DFT results

r2SCAN predicts that the (001) surface of Na2Be2O3 in P21/c (7.4 Å film) has an E_vac − E_VBM of 4.8 eV.

LDA predicts that an ultrathin sheet of GeSb2Se4 in R3m (layer number N = 1) (remark: doubtful) has an E_vac − E_VBM of 5.1 eV.

PBE+D3(BJ) gives an ultrathin sheet of epsilon-InSe in P-6m2 (3-layer) an E_vac − E_VBM of 5.5 eV.

r2SCAN+D3(BJ) predicts that an ultrathin sheet of ordered InTe0.5Se0.5 in R3m (3-layer) (remark: doubtful) has an E_vac − E_VBM of 5.0 eV.

PBE gives the quartz-type GeO2(0001) surface (slab thickness = 5.7 Å) an E_vac − E_VBM of 8.3 eV.

PBE predicts that neutral antisite Se on the S sublattice (SeS) in a sheet of WSSe (supercell of 36 atoms at an in-plane biaxial strain of -1%) (remark: doubtful) has an E_vac − E_VBM of 5.0 eV.

LDA predicts that the LiBaBi(10-10) surface in P-62m (slab thickness = 14.5 Å) has an E_vac − E_VBM of 2.9 eV.

PBE gives a (11-20)-cut slab of Ga2AlP2Sb (ca. 8 Å thick, in the ordered crystal's own setting, outermost Sb sites occupied by Bi) an E_vac − E_VBM of 4.6 eV.

PBEsol gives the VN(11-20) surface in P63mc (slab thickness = 5.9 Å) an E_vac − E_VBM of 4.5 eV.

PBEsol gives an ultrathin sheet of NiSnO2 an E_vac − E_VBM of 4.2 eV.

PBE predicts that the YNbN2S(11-20) surface in P-6m2 (slab thickness = 7.3 Å) has an E_vac − E_VBM of 5.5 eV.

HSE06 gives an ultrathin sheet of rhombohedral Bi2Se3 in R-3m (2-layer) an E_vac − E_VBM of 5.9 eV.

PBEsol gives the ordered Sn0.5Ge0.5(110) surface in F-43m (10.8 Å slab, dangling bonds saturated with H) an E_vac − E_VBM of 4.4 eV.

optB86b-vdW predicts that an ultrathin sheet of ordered CdI1.5Cl0.5 in R-3m (2-layer) has an E_vac − E_VBM of 6.4 eV.

HSE06 gives an ultrathin sheet of GeSb2SeTe3 (remark: doubtful) an E_vac − E_VBM of 5.1 eV.

PBEsol predicts that an ultrathin sheet of 2H-WS2 in P63/mmc (layer number N = 1) has an E_vac − E_VBM of 5.8 eV. As measured, WS2 (R3m) has an ionisation energy of 5.74 eV (film, 1 layer).

HSE06 predicts that a sheet of MoSTe (remark: doubtful) has an E_vac − E_VBM of 6.3 eV.

HSE06@PBE gives an ultrathin sheet of Sb2S3 in C2/m (3-layer) an E_vac − E_VBM of 6.2 eV.

PBE gives the CdHgSTe(11-20) surface in P3m1 (slab thickness = 8.9 Å) an E_vac − E_VBM of 5.5 eV.

PBE+D3(BJ) predicts that an ultrathin sheet of hexagonal GaS (3-layer) has an E_vac − E_VBM of 5.8 eV. In experiments on GaS (P63/mmc), the ionisation energy is 6.5 eV (ultraviolet photoemission in ultrahigh vacuum).

PBE predicts that the Al6SbP2As3(10-10) surface in P31m (slab thickness = 12.0 Å) has an E_vac − E_VBM of 5.3 eV.

PBE0@PBE predicts that the wurtzite CdS(10-10) surface in P63mc (slab thickness = 7.3 Å) has an E_vac − E_VBM of 7.0 eV. When CdS (P63mc) is measured, the ionisation energy is 7.21 eV.

PBE predicts that the ordered Sn0.75Ge0.25(11-20) surface in P3m1 (6.8 Å slab, dangling bonds saturated with H) has an E_vac − E_VBM of 5.0 eV.

PW91 predicts that the GaAlS3(010) surface in C2/m (slab thickness = 7.2 Å) has an E_vac − E_VBM of 5.2 eV.